Simulation summary

Compound  Space group  System  Functional  Remark  Result  observed
AuCoSr4  #123  -  HSE06  without LO-TO splitting  highest-frequency Γ mode without LO–TO splitting 119 cm⁻¹  -
AsPd2SiSr  #107  -  rev-vdW-DF2  -  heat of formation -0.73 eV atom⁻¹  -
CdHfO3  #161  -  HSE06  doubtful: two programs disagree under PBEsol  c 14.43 Å  -
GePbSe8Sn2  #10  -  rVV10  -  density of electronic states g(E) within roughly 0.4 eV on either side of the Fermi level 0.553 states/eV per atom  -
ordered Na0.5Li0.5O  #194  -  SevenNet-0 (machine-learned potential)  -  bulk elastic modulus 46 GPa  -
O12PbSr4Zr3  #229  -  PBEsol  -  G_VRH 84.03 GPa; E_Hill 213.6 GPa; C11 311.6 GPa; C12 77.21 GPa; C44 67.09 GPa  -
CaHf2Pt3  #123  -  optB88-vdW  -  density of electronic states g(E) within roughly 0.2 eV on either side of the Fermi level 0.595 states/eV per atom  -
PdSe2  #14  -  optB88-vdW  -  volume 22.4 Å³/atom  PdSe2 (Pbca): volume 21.20 Å³/atom (diffraction)
ordered AlP0.5Sb0.5  #26  ε = +2.4% along [001], all other strain components zero  LDA  -  total energy per atom referenced to zero strain 5.980 meV per atom; σ_uniaxial (tensile > 0) 3.288 GPa  -
AlBN2  #6  under 10 GPa  rev-vdW-DF2  -  volume 7.9 Å³/atom  -
As2CaGeO8  #12  -  PBEsol  without LO-TO splitting  highest-frequency Γ mode without LO–TO splitting 915 cm⁻¹  -
Ba2BeN2  I4/mmm  -1.5% uniaxial strain along [100]  r2SCAN  doubtful  orientationally averaged electronic relative permittivity ε_r,∞ 5.765; static refractive index n(0) averaged over directions 2.401  -
O8Pb2SiSn  #12  in the unit cell of SnGe2SiO8  TASK  -  calculated bandgap energy 2.94 eV  -
ilmenite-type GeO3Zn  -  -  PBEsol  -  heat of formation -1.68 eV atom⁻¹  -
B2Re  #166  -  PBEsol  -  min. optical phonon freq. at Γ (imag. as negative) 92.69 cm⁻¹  -
CuGa4Pd  #123  -  r2SCAN  doubtful: two programs disagree under PBEsol  density of electronic states g(E) within roughly 0.2 eV on either side of the Fermi level 0.303 states/eV per atom; intraband plasma frequency ω_p (isotropic average) 7.832 eV; Drude ħω_p (ab-plane component) 8.061 eV; intraband plasma frequency ω_p (E ∥ c) 7.353 eV; ρ_0λ averaged over transport directions 9.254 10⁻¹⁶ Ω m²; basal-plane ρλ 8.733 10⁻¹⁶ Ω m²  -